Sc3V3Tl2C2 in No. 115, +1% biaxial strain in the (110) plane
functional: r²SCAN
magnetization M: 0.57 μB/atom

LiMgF3 in Pm-3m
functional: GW (G₀W₀@LDA)
calculated lowest direct bandgap: 7.546 eV

hexagonal close-packed Ir, -1% biaxial strain in the (0001) plane
functional: GFN1-xTB (tight binding)
average volume per atom: 15.3 A^3/atom
experiment: unstrained Ir (Fm-3m): volume = 14.15 Å³/atom (diffraction)

LiFeNbO4 in Imma, -2.4% uniaxial strain along [100]
functional: LDA
maximum atom-resolved spin moment: 3.307 μB
elastic strain energy: 2.032 meV atom⁻¹
uniaxial stress (+ tensile, − compressive): -2.420 GPa